Q: What does HSE03 give for ZrSnS4 (space group P2/m, no. 10)?
A: The calculated electronic band gap is 0.28 eV.

Task: estimate the DFT-r2SCAN result for the rhombohedral aluminum carbide (11-20) surface (8.3 Å thick film).
Answer: calculated smallest valence-to-conduction band gap at the same k-point 1.443 eV

Q: What does WC give for the Ti2Ag (001) surface (space group I4/mmm, no. 139) (12.1 Å thick film)?
A: The electron work function is 3.49 eV.

Task: estimate the DFT-PBE result for the Al2NP (11-20) surface (space group R3m, no. 160) (5.2 Å thick film).
Answer: surface energy γ 0.76 J/m^2

Q: What does PBE0@PBE give for the (10-10) facet of greenockite (cadmium sulfide) (10.9 Å thick film)?
A: The valence band maximum below the vacuum level is 6.99 eV.
As measured, CdS (P63mc) has an ionisation energy of 7.21 eV.

Q: What does DFT-PBEsol give for hafnium germanate (space group Pmn21, no. 31)?
A: The E_f is -2.55 eV/atom.

Q: What does DFT-PBE give for the BiSi2NbO8 (100) surface (space group I-4m2, no. 119) (10.3 Å thick film)?
A: The electron affinity is 4.77 eV.

Task: estimate the DFT-r2SCAN result for platinum ditelluride (space group P-3m1, no. 164).
Answer: average DOS within approximately ±0.4 eV of the Fermi level 0.353 states/eV per atom

Task: estimate the LDA+U result for a substitutional Zr impurity at the Y site in yttrium niobate (space group P2/c, no. 13) (1-in-4 replacement).
Answer: calculated max. energy gap near EF 3.190 eV and calculated ε(lowest unoccupied) − ε(highest occupied) 0.034 eV
When undoped YNbO4 (C2/c) is measured, the band gap is 4.4 eV (transmittance).

Q: What does DFT-r2SCAN give for In3Ga2P2As3 (space group R3m, no. 160)?
A: The E_f is -0.38 eV/atom.

Task: estimate the DFT-r2SCAN result for a (101)-oriented film of ditantalum silicide (roughly 10 Å in thickness, outermost Si sites occupied by Ni).
Answer: average DOS within approximately ±0.2 eV of the Fermi level 0.916 states/eV per atom

Q: What does DFT-PBE give for a neutral O vacancy (next to 1 Cd, 1 Ga and 2 In) in CdInGaO4 (space group Imma) (28-atom cell, from the pure elements)?
A: The energy of formation is 3.35 eV.

Q: What does DFT-PBEsol give for the In2AlAs3 (100) surface (space group I-4m2, no. 119) (4.2 Å thick film)?
A: The surface energy γ is 0.52 J/m^2.

Q: What does DFT-r2SCAN give for HfV2H4 (space group I41/a, no. 88)?
A: The average DOS within approximately ±0.4 eV of the Fermi level is 0.430 states/eV per atom.

Task: estimate the DFT (LDA) result for a neutral As vacancy (site 7 of 7) in Ga4Al3As7 (space group Cm) (28-atom cell, from the pure elements).
Answer: energy of formation 3.28 eV

Task: estimate the DFT (LDA) result for Cd3InGaSnO8 (space group Cm).
Answer: electron effective mass m* 0.14 m_e